Calculated properties

Formula, Symmetry, Case, Theory, Remark, Volume [Å³/atom], experiment
2H-InAs, -, -, optB86b-vdW, -, 29, InAs (F-43m): volume = 27.79 Å³/atom (diffraction)
WMo, Cmmm, -, AM05, -, 15, -
MgZnO2, "P3m1, trigonal", -, GGA-PBE, -, 12, -
Hf5NbCN5, "P3m1, trigonal", P = 8 GPa, PET-OMat-S (machine-learned potential), -, 11, -
HfZrO4, "Pc, monoclinic", -, GGA-PBE, -, 11, -
Ga3Te2S, "P-3m1, trigonal", "P-3m1 configuration, 33% heteroatomic pairs", r2SCAN meta-GGA, -, 23, -
hexagonal close-packed Pt, -, -, SevenNet-l3i5 (machine-learned potential), -, 16, Pt (Fm-3m): volume = 15.08 Å³/atom (diffraction)
SnZnO2, "P4mm, tetragonal", -, PBE+D3(BJ), -, 16, -
ZrV3O8, "C2/m, monoclinic", -, GGA-PBEsol, -, 10, -
Ba2SrTi3O9, P4mm, -0.8% biaxial strain in the (001) plane, revPBE, -, 13, -
GaAl3As2N6, P3m1, -, PET-MAD-S 1.6 (machine-learned potential), -, 13, -
CaTiO3, "P4mm, tetragonal", -, GGA-PBEsol, doubtful: it relaxed to a cell whose proportions differ from the given one's by over 8%, 12, "CaTiO3 (Pnma): volume = 11.17 Å³/atom (298 K, diffraction)"
MgO, Fm-3m, -, GGA-PBE, -, 10, volume = 9.44 Å³/atom (diffraction)
Ge8S3Se2Te3, "C2/m, monoclinic", P = 3 GPa, GGA-PBEsol, -, 21, -
MgCdO2, "P3m1, trigonal", -, AM05, -, 14, -
Mg4CdZnO6, "P-3m1, trigonal", +1% strain applied along the [11-20] axis, GGA-PBEsol, -, 10, -